Experimentally, unstrained BP (F-43m) has a volume of 11.77 Å³/atom (diffraction). When zinc-blende boron phosphide (F-43m) (-3% [111] uniaxial strain) is calculated with PBEsol, the volume per atom is 11.3 Å^3/atom.
We ran rev-vdW-DF2 on WSbCl (P-6m2) and found that its volume per atom is 20.9 Å^3/atom.